crystal  space group  system  method  remark  result  measured
ReK2F4Cl2  P4/mmm  -  PBE  doubtful  density of states within about 0.2 eV of the Fermi level 0.367 states/eV per atom  -
Hf3InN4  Pm-3m  -  PBE  -  formation energy -1.11 eV/atom  -
AgAl  P-6m2  -0.8% biaxial strain in the (0001) plane  LDA  -  density of states within about 0.2 eV of the Fermi level 0.229 states/eV per atom; mean Fermi velocity 9.943 10⁵ m/s; energy relative to the unstrained cell 1.091 meV/atom; mean in-plane stress, positive in tension -1.545 GPa  -
GeSSe  -  two-dimensional (2D) nanosheet, with the lattice vectors of SnSSe  PBE  doubtful  ionization potential 6.98 eV  -
Ru-Pt compound RuPt  R-3m  (0001) in-plane biaxial strain of +1%  AM05  -  volume 14.3 Å³/atom  -
manganese zinc chromium oxide MnZnCr3O8  P63mc  -  r2SCAN  -  magnetic moment 0.85 μB/atom  -
AlScGaInSe6  R3  -  SevenNet-0 (machine-learned potential)  -  volume 23.7 Å³/atom  -
Ag-Cu-Ni compound AgCu2Ni  F-43m  with the lattice vectors of AgCu2Al  PBE  -  density of states within about 0.2 eV of the Fermi level 0.494 states/eV per atom; mean Fermi velocity 5.344 10⁵ m/s; largest spin moment on one atom 0.000 μB  -
iridium palladium nickel germanide IrPd2NiGe2  P-4m2  under uniaxial strain of -1.2% in the [100] direction  PBE  -  volume 15.0 Å³/atom  -
hcp Ag  P63/mmc  started as hcp  PBEsol  -  density 10.70 g/cm³; mean distance to the nearest neighbour 2.870 Å; lattice constant a 2.873 Å; lattice constant c 4.684 Å; shortest distance from Ag to another atom 2.870 Å  a = 2.93, c = 4.79 Å (diffraction); Ag (phase not stated): density 10600 kg/m³ (100 K)
Zr3Si3N8  R3  uniaxial strain ∥ [0001]: +1.6%, transverse dimensions constant  PBE  -  mean distance to the nearest neighbour 1.820 Å; shortest distance from N to its first shell of neighbours 1.717 Å; longest distance from N to its first shell of neighbours 1.986 Å  -
PbSb2S2Te2  R-3m  -  HSE06  -  computed band gap 0.46 eV  -